DFT results

[DFT-PBEsol] SrB₆ (strontium hexaboride) [Pm-3m], (1 1 0) slab, 11.8 Å film: work function φ = 4.94 eV; vs observed: SrB6 (Pm-3m): work function 2.67 eV (Richardson constant 0.14 A/cm2K2)
[DFT-PBE] PbSn4SeTe4 [I4mm], (110) surface, 9.6 Å film: E_vac − E_CBM = 3.85 eV
[WC] Sc₂Ca₂CP₂ [P-6m2]: average DOS within approximately ±0.4 eV of the Fermi level = 0.236 states/eV per atom
[DFT-PBEsol] ZnCd₂S₃ [C2], (1 0 0) slab, 6.0 Å film: calculated bandgap energy = 1.92 eV
[DFT-PBEsol] CoCuGaAs [Pmn21], (010) surface, 17.3 Å film (remark: doubtful: it includes the strain energy of another functional's geometry): surface energy γ = 1.79 J/m2
[DFT-HSE06] chalcopyrite copper gallium telluride, (1 1 0) slab, 8.6 Å film: calculated lowest direct bandgap = 1.768 eV; vs observed: bulk CuGaTe2 (chalcopyrite, I-42d): band gap 1.23 eV
[HSE06@PBE] Zn₂MgCd₃O₆ [P31m], (10-10) slab, 15.2 Å film: E_vac − E_CBM = 4.80 eV
[DFT-PBE] SnGe2Si5 [R3m], In substituting for Sn, 1 in 4 (remark: doubtful: the moment doesn't fit the electron count, so bands are partly filled on this k-mesh): total magnetic moment per cell = 0.538 Bohr magnetons, maximum spin magnetic moment on a single atom = 0.039 Bohr magnetons
[DFT-r2SCAN] zinc blende ZnTe: volume = 28.3 Å³ per atom; vs observed: volume 28.22 Å³/atom (diffraction)
[MACE-MPA-0 (machine-learned potential)] Nb5CN4 [I4/m], neutral Nb vacancy (next to 1 C and 5 N), 30-atom cell, from the pure elements: E_f = 0.77 eV
[MACE-MPA-0 (machine-learned potential)] wurtzite lithium chloride: volume = 21.5 Å³ per atom; vs observed: LiCl (Fm-3m): volume 17.00 Å³/atom (diffraction)
[LAK] NaNO₂ (sodium nitrite) [Imm2], (1 0 0) slab, 8.9 Å film: ionization potential = 5.80 eV
[DFT-PBEsol] ordered W₀.₅Mo₀.₅SeS₀.₅Te₀.₅, 2D form (remark: doubtful): E_vac − E_CBM = 4.13 eV
[DFT-PBE] AlGaInAs₃ [Imm2]: unit-cell parameter a = 4.160 angstrom, lattice parameter b = 4.166 angstrom, c = 17.68 angstrom
[DFT-r2SCAN] tetrataenite (FeNi), (1 1 0) slab, 14.0 Å film: work function φ = 4.61 eV
[DFT-PBEsol] ordered Hf₀.₂₅Ti₀.₇₅Si₂ [C2], zinc-for-silicon substitution (Zn(Si)) (next to 2 Hf, 6 Si and 4 Ti), 1 in 24: unit-cell parameter a = 3.561 angstrom, lattice parameter b = 13.59 angstrom, c = 7.178 angstrom, average bond length at the dopant site (12 nearest neighbors) = 2.769 angstrom, relative change in volume per atom = 0.185 %
[DFT-PBE] Al2AsSb [Cm], neutral Sb vacancy (site 1 of 2), 32-atom cell: average outward displacement of the defect's nearest neighbors = -0.214 angstrom, largest displacement magnitude among host-lattice atoms = 0.689 angstrom
[PET-OMat-S (machine-learned potential)] ordered PbS₀.₂₅Se₀.₂₅Te₀.₅ [Pmm2], neutral antisite sulfur on the selenium sublattice (S(Se)), 32-atom cell, from the pure elements: E_f = 0.11 eV
[DFT-PBEsol] AlInO₃ [R32], nitrogen-for-oxygen substitution (N(O)) (next to 2 Al and 2 In), 1 in 24: unit-cell parameter a = 5.194 angstrom, c = 13.61 angstrom, average bond length at the dopant site (4 nearest neighbors) = 2.050 angstrom, relative change in volume per atom = 0.488 %
[DFT-r2SCAN] ordered Al₀.₅In₁.₅PO₅ [P1]: theoretical density = 4.970 g/cm^3, mean distance to the closest neighbouring atom = 1.694 angstrom, unit-cell parameter a = 5.069 angstrom, lattice parameter b = 6.562 angstrom, c = 6.929 angstrom, avg. distance from In to its 5 NNs = 2.304 angstrom
[DFT-PBE] GaAlSb2 [R3m], Ge substituting for Sb (next to 3 Al and 1 Ga), 1 in 14: unit-cell parameter a = 4.370 angstrom, c = 21.47 angstrom, average bond length at the dopant site (4 nearest neighbors) = 2.489 angstrom, relative change in volume per atom = -1.673 %
[DFT-PBEsol] NbTiC₂ [R-3m], (11-20) slab, 4.6 Å film: surface energy γ = 3.81 J/m2
[DFT-r2SCAN] Ge₃N₄ (germanium nitride) [P31c], neutral nitrogen monovacancy (V(N)) (site 2 of 4), 28-atom cell: average outward displacement of the defect's nearest neighbors = -0.086 angstrom, largest displacement magnitude among host-lattice atoms = 0.090 angstrom
[DFT-PBEsol] Li₄C₂PN₃ [Amm2], (1 1 0) slab, 4.0 Å film: calculated bandgap energy = 3.36 eV
[r2SCAN+rVV10] SnGe2Sb2Te6 [Cm], Cu substituting for Ge (site 1 of 2), 1 in 6: average DOS within approximately ±0.4 eV of the Fermi level = 0.159 states/eV per atom
[DFT (LDA)] Bi₂ScNaSb₂ [Amm2], lead-for-bismuth substitution (Pb(Bi)) (8-fold site), 25% Pb: average DOS within approximately ±0.4 eV of the Fermi level = 0.394 states/eV per atom
[DFT-PBEsol] Ta2O5 [Cmmm], (110) surface, 7.4 Å film: mean distance to the closest neighbouring atom = 1.888 angstrom, height difference between the highest and lowest nuclei in the film = 5.925 angstrom, shortest interatomic distance d_min = 1.834 angstrom
[DFT-HSE06] ordered Mg₀.₈Zn₀.₁Cd₀.₁O [R-3m]: calculated bandgap energy = 3.97 eV
[PW91] ordered Mg₀.₄Zn₀.₆S [R3m], antimony-for-magnesium substitution (Sb(Mg)) (site 2 of 2), 1 in 8: total magnetic moment per cell = 1 Bohr magnetons, maximum spin magnetic moment on a single atom = 0.230 Bohr magnetons
[PET-OMAD-S (machine-learned potential)] ordered Mg₀.₅Cd₀.₅Al₂S₄ [F-43m]: volume = 19.0 Å³ per atom
[DFT-PBE] TaMoCN [P-6m2], (11-20) surface, 9.0 Å film: work function φ = 3.20 eV
[B3LYP] MgGeN₂ (magnesium germanium nitride) [P3m1], neutral oxygen in an interstitial position (Oᵢ), under +2% of biaxial strain in the (0001) plane (on the ordered crystal's own axes), 36-atom cell: calculated max. energy gap near EF = 1.850 eV, calculated electronic gap between occupied and empty levels = 1.850 eV; vs observed: MgGeN2 (Pna21): band gap 4.28 eV (film, optical transmittance)